Computed values

PBE0@PBE predicts that ZnSnO3 (R32) has a theoretical minimum direct band gap of 3.805 eV. When ZnSnO3 (R-3) is measured, the optical gap is 3.7 eV (at an unstated temperature, by optical absorption).
PET-MAD-S 1.6 (machine-learned potential) gives TlVC2 (R3m) (remark: without LO-TO splitting) a top zone-centre optical mode of 770 cm-1.
PBE gives La2CoSnO6 (Fm-3m) (at 5 GPa) a net magnetic moment μ of 0.01 μB/atom.
MACE-MPA-0 (machine-learned potential) predicts that Mn2FePtNi12 (Pmmm) (-1% biaxial strain in the (010) plane) has a volume per atom of 11.5 Å3/atom.
LDA predicts that ZrSi (Cmmm) has a ρ of 5.755 g/cm^3, a mean nearest-neighbour distance of 2.725 Å, an a of 3.869 Å, a lattice parameter b of 4.637 Å, a cell length c of 3.838 Å and a mean Zr-site bond distance (CN = 12) of 2.918 Å. In the lab, ZrSi (phase not stated) shows a density of 5.56 g/cm³ (X-ray).
r²SCAN predicts that CsVBr3 (P6_3/mmc) (+3% biaxial strain in the (10-10) plane) (remark: not the ground state) has a volume per atom of 34.1 Å3/atom. In experiments on unstrained CsVBr3 (P63/mmc), the volume is 31.36 Å³/atom (diffraction).
PBE gives RuCo11 (Pmm2) (-3% biaxial strain in the (001) plane) a volume per atom of 10.8 Å3/atom.
LDA predicts that Cd5ZnS2Se4 (P3m1) has a theoretical minimum direct band gap of 0.439 eV.
PET-MAD-S 1.6 (machine-learned potential) gives TaGe2 (P6222) (-4.5% biaxial strain in the (10-10) plane) an energy difference ΔE with respect to the unstrained lattice of 82.28 meV per atom and a mean in-plane normal stress in the tension-positive convention of -20.32 GPa.
PBEsol gives MoNbCrN3 (Imm2) a ρ of 8.092 g/cm^3, a mean nearest-neighbour distance of 2.069 Å, an a of 2.998 Å, a lattice parameter b of 4.227 Å, a cell length c of 9.162 Å and a mean Mo-site bond distance (CN = 6) of 2.172 Å.
MACE-MPA-0 (machine-learned potential) predicts that TiSiO4 (C2) has a Hill-averaged shear modulus G_H of 20.28 GPa, a polycrystalline Young's modulus (Hill) of 47.90 GPa, a Poisson's ratio (Voigt–Reuss–Hill average) of 0.181, a longitudinal wave speed c_L in a polycrystal of 4.977 km s⁻¹, a speed of sound (shear waves, polycrystal) of 3.106 km s⁻¹ and an elastic Debye temperature θ_D of 385.7 K.
LDA gives AlB3N4 (P-6m2) a theoretical minimum direct band gap of 2.329 eV.